Simulation summary

Bi₂Se₅ (C2/m) by LDA (remark: doubtful: it includes the strain energy of another functional's geometry) -> E_form -0.07 eV per atom
Cu3AuAg6 (C2) by r²SCAN -> atomic volume 15.7 Å³/atom
Cd₂BiPS₆ (Cmc2₁) by HSE06 -> theoretical smallest direct gap 1.937 eV
Ag₂Au₆BiSb (C2) by r²SCAN -> E_form 0.06 eV per atom
Sr3RuO6 (R-3) by r²SCAN (remark: doubtful: the average over energy may be far from the value at the Fermi level itself, and can even change the other way) -> density of states within about 0.4 eV of the Fermi energy 0.366 states/eV per atom
CuGe₂O₅ (P1̄) by revPBE0 -> net magnetic moment μ 0.12 μB per atom
InAl₄P₄N (Imm2) by PBEsol (remark: doubtful) -> static relative permittivity 12.2
BaPbSn₂O₆ (Amm2) by SevenNet-l3i5 (machine-learned potential) -> E_form -1.78 eV per atom
LuCu6N8 (Fm-3m) by optB86b-vdW -> theoretical Eg 0.00 eV
TiNi5 (F-43m) by EAM (force field) -> polycrystalline longitudinal sound velocity 5.268 km s⁻¹, transverse acoustic velocity vT in polycrystalline form 2.805 km s⁻¹, elastic Debye temperature θD 405.4 K
MnSiAl₂ (I4/mmm) by r²SCAN -> net magnetic moment μ 0.67 μB per atom
WTa₅Ti₂ (P4̄m2) by MACE-MPA-0 (machine-learned potential) -> lowest q = 0 optical phonon frequency ν_opt (minus sign if imaginary) 48.35 cm-1
CuAl₅Se₈ (F4̄3m) by HSE06 -> theoretical smallest direct gap 1.669 eV
K₂LaYO₄ (P2/m) by HSE06 -> theoretical Eg 5.11 eV
SnV₂S₂Se₄ (C2/m) by r²SCAN (remark: doubtful: it includes the strain energy of another functional's geometry) -> E_form -0.57 eV per atom
Fe₂AlB₂ MAB phase, spins up-up-down by LDA -> density of states within about 0.4 eV of the Fermi energy 0.722 states/eV per atom, degree of spin polarisation around EF -4.56 %, largest local magnetic moment (spin contribution) 0.847 μ_B, ΔE vs. the FM-start solution 17.81 meV per Fe atom; vs observed: Fe2AlB2 (orthorhombic Fe2AlB2 type, Cmmm): ordered moment 1 μB (powder, for Fe, magnetometry)
Cd₂HgS₂Te (Cm) by r²SCAN -> theoretical Eg 0.45 eV
Sr₅Bi₂OS (P4/mmm) by HSE06 -> second-order elastic constant C33 83.26 GPa, second-order elastic constant C44 25.59 GPa, Hill-averaged Poisson ratio 0.222, polycrystalline longitudinal sound velocity 3.883 km s⁻¹, transverse acoustic velocity vT in polycrystalline form 2.322 km s⁻¹, elastic Debye temperature θD 242.1 K
GaAl₄N₂As₃ (I4̄m2) by PBEsol (remark: without LO-TO splitting) -> highest phonon wavenumber at q = 0 (without LO–TO splitting) 530 cm-1
Ba₂OsCoO₆ (Fm3̄m) by PBEsol (remark: not the ground state) -> theoretical Eg 0.00 eV
ordered Co₂Sn₀.₅Ge₀.₅ (Pmc2₁) by PBEsol -> net magnetic moment μ 0.43 μB per atom
In₅AgCu (I4mm) by r²SCAN (remark: without LO-TO splitting) -> highest phonon wavenumber at q = 0 (without LO–TO splitting) 127 cm-1
Sn4Si7C (Pm) by PET-OMAD-S (machine-learned potential) -> E_form 0.30 eV per atom
LaIrAg (Imma) by PBEsol -> E_form -0.37 eV per atom
NbCoSe₂ (P4̄m2), +3.6% biaxial strain in the (001) plane, other dimensions held by rVV10 -> net magnetic moment μ 0.11 μB per atom
SrSbAsO₆ (P312) by r²SCAN -> theoretical Eg 3.84 eV
Mg₃Al₂P₄ (C2/c) by PBEsol (remark: without LO-TO splitting) -> highest phonon wavenumber at q = 0 (without LO–TO splitting) 438 cm-1
RuFe₂ZnC (P4/mmm), +1.2% uniaxial strain along [001] by PBEsol -> ⟨ε⊥⟩ -0.239 %
Sr₂Sc₂O₅ (C2/m) by PBEsol -> harmonic average of the effective mass of holes over crystal directions 1.377 m0
VMo₂C₂ (R3̄m) by r²SCAN -> unit-cell parameter a 2.971 Å, unit-cell parameter c 21.63 Å, density 8.041 g/cc, average nearest-neighbor distance 2.095 Å
Ti2Mo5Co (Pmmm), +3% uniaxial strain along [100], other dimensions held by EAM (force field) -> strain energy Es 13.43 meV atom⁻¹, applied uniaxial stress (σ > 0 for tension) 8.919 GPa
SrMoPO₂ (P4/mmm), at 16 GPa by HSE06 -> theoretical Eg 0.00 eV